Calculated properties

tetragonal NbS2 [P42/mnm, #136], P = 2.5 GPa by HSE06 -> theoretical band gap 0.00 eV; vs experiment: NbS2 (2H, P63/mmc) at ambient pressure: band gap = 0 eV (a metal, no gap)
CaIrRuSn2 [I-4m2] by LDA -> volume 21.1 Å³/atom
rhombohedral Co2NiGe2 [R3m, #160] by PET-OMat-S (machine-learned potential) -> formation energy -0.09 eV/atom
orthorhombic Ba2FeO3 [Immm, #71] by r2SCAN-L -> density of states within about 0.2 eV of the Fermi level 0.180 states/eV per atom, spin polarisation near the Fermi level -38.61 %, largest spin moment on one atom 2.789 μB
orthorhombic CaGa2Te4 [Cccm, #66] by PBEsol+D3 (remark: doubtful: it includes the strain energy of another functional's geometry) -> formation energy -0.66 eV/atom
tetragonal CuHg2AlSe4 [I-4, #82] by PBEsol -> lowest optical phonon at the zone centre (negative if imaginary) 30.03 cm⁻¹, lattice thermal conductivity across the c axis at 300 K 1.293 W/(m K)
Cs4AgI3 [Cmmm] by HISS+SOC -> theoretical band gap 2.57 eV
rhombohedral LaAgSSe [R-3m, #166] by r²SCAN (remark: without LO-TO splitting) -> highest zone-center phonon frequency 267 cm-1
tetragonal MgIn2Te4 [P-42m, #111] by r²SCAN -> volume 36.1 Å³/atom
tetragonal SrAg2GaSn [I4mm, #107] by PBEsol (remark: without LO-TO splitting) -> highest zone-center phonon frequency 183 cm-1
monoclinic Pd3PtSn4 [Pm, #6] by PET-MAD-S 1.6 (machine-learned potential) (remark: without LO-TO splitting) -> highest zone-center phonon frequency 182 cm-1
rhombohedral Al2B5N6P [R3m, #160] by HSE06 (remark: doubtful) -> theoretical band gap 0.27 eV
tetragonal Ta2Pd [I4/mcm, #140] by PET-OMat-S (machine-learned potential) -> bulk modulus 204 GPa
cubic Fr2AgAsCl6 [Fm-3m, #225], (001) in-plane biaxial strain of +2.4%, no out-of-plane cell relaxation by r²SCAN (remark: without LO-TO splitting) -> highest zone-center phonon frequency 244 cm-1
hexagonal ordered InTe0.5Se0.5 [P-6m2, #187] by r2SCAN+D3(BJ) (remark: without LO-TO splitting) -> highest zone-center phonon frequency 215 cm-1
tetragonal In4N2PAs [I-4, #82], under biaxial strain of -1.5% in the (001) plane by PBEsol -> lowest optical phonon at the zone centre (negative if imaginary) 66.25 cm⁻¹
Hg4Cd3Se2Te5 [R3m] by PBE0+SOC -> volume 33.3 Å³/atom
tetragonal HfAg5 [P4/mmm, #123], under biaxial strain of +2% in the (001) plane by r²SCAN -> density of states within about 0.2 eV of the Fermi level 0.566 states/eV per atom, mean in-plane stress, positive in tension 1.198 GPa
CaCdHf2O6 [Imm2] by PBEsol -> bulk modulus 180 GPa
orthorhombic CuPt [Pmma, #51] by PBEsol+SOC -> density of states within about 0.4 eV of the Fermi level 0.971 states/eV per atom
hexagonal Ni6Ge2Si [P-62m, #189], (0001) in-plane biaxial strain of +2%, no out-of-plane cell relaxation by PBEsol -> mean distance to the nearest neighbour 2.359 Å, shortest distance from Ni to its first shell of neighbours 2.311 Å, longest distance from Ni to its first shell of neighbours 2.898 Å
NbIrPb [F-43m] by PBE0+SOC -> theoretical smallest direct gap 2.475 eV, shear modulus (Hill average) 66.90 GPa, Young's modulus (Hill average) 178.9 GPa, elastic constant C11 272.5 GPa, elastic constant C12 137.8 GPa, elastic constant C44 66.61 GPa
Pt5Al [P-62m] by HSE06 -> volume 14.9 Å³/atom
CdI2-type HfSe2, under uniaxial strain of -1% in the [0001] direction by r2SCAN+D3(BJ) -> theoretical smallest direct gap 1.735 eV; vs experiment: unstrained HfSe2 (1T, P-3m1): smallest direct gap = 2.02 eV (reflectivity)